Calculated properties

AgSbS2 in P4mm by PBEsol+D3(BJ) → atomic volume 20.2 A^3/atom [lab value: AgSbS2 (C2/c): volume 23.17 Å³/atom (diffraction)]
Hf5Se4 in I4/m by SevenNet-l3i5 (machine-learned potential) → atomic volume 21.9 A^3/atom
Zr2TaMn3 in P4/mmm, ε_[001] = +0.8%, uniaxial by SevenNet-l3i5 (machine-learned potential) → atomic volume 16.2 A^3/atom
NaAu3HfTe4 in P-43m by r2SCAN meta-GGA → atomic volume 31.0 A^3/atom